DFT results

Within r2SCAN+D3(BJ)-ATM, Ca$_{2}$LaNbO$_{6}$ in I4/m, No. 87 is found to have a cell volume per atom of 14.4 Å³/atom.
Cd$_{3}$Zn$_{4}$Se$_{7}$ in R3m, No. 160 was studied in r2SCAN meta-GGA, where its cell volume per atom equals 25.3 Å³/atom.
WAgNi$_{4}$ in F$\bar{4}$3m, No. 216 was studied in HISS, where its cell volume per atom equals 11.9 Å³/atom.
GaAl3As2PSb in Cm was studied in GFN1-xTB (tight binding), where its cell volume per atom equals 22.9 Å³/atom.
Within r2SCAN-L, Pt2Pd3 in I4/mmm (+0.5% biaxial strain in the (110) plane) is found to have a cell volume per atom of 15.4 Å³/atom.
Ta$_{4}$ZrRh in P4/mmm, No. 123 was studied in r2SCAN+SOC, where its cell volume per atom equals 18.0 Å³/atom.
NaSrLaBr$_{6}$ in P3, No. 143 was studied in HSE06 hybrid DFT, where its cell volume per atom equals 29.5 Å³/atom.
Within HSE06 hybrid DFT, Co$_{2}$Zn$_{2}$Ge in P$\bar{3}$m1, No. 164 is found to have a cell volume per atom of 13.3 Å³/atom.
Within r2SCAN meta-GGA, BaGa$_{6}$ in P4/mmm, No. 123 is found to have a cell volume per atom of 22.2 Å³/atom.
Within GFN1-xTB (tight binding), SiGe in P6$_{3}$mc, No. 186 is found to have a cell volume per atom of 23.1 Å³/atom.
Within r2SCAN+SOC, V$_{2}$Pt$_{3}$Ir$_{3}$ in P$\bar{6}$m2, No. 187 is found to have a cell volume per atom of 14.2 Å³/atom.
Within SevenNet-l3i5 (machine-learned potential), Al2GeS in I-42d (-0.5% biaxial strain in the (110) plane) is found to have a cell volume per atom of 22.7 Å³/atom.
Ir$_{3}$RhIn$_{4}$ in Im$\bar{3}$m, No. 229 was studied in r2SCAN+SOC, where its cell volume per atom equals 16.7 Å³/atom.
Within r2SCAN meta-GGA, Mg$_{4}$PbSiO$_{8}$ in P3m1, No. 156 is found to have a cell volume per atom of 11.5 Å³/atom.
CuP$_{2}$ in P2$_{1}$/c, No. 14 was studied in r2SCAN meta-GGA, where its cell volume per atom equals 16.0 Å³/atom. In experiments on it, the volume is 16.14 Å³/atom (diffraction).
Within MACE-MPA-0 (machine-learned potential), AlGeO$_{3}$ in P$\bar{3}$1m, No. 162 is found to have a cell volume per atom of 12.2 Å³/atom.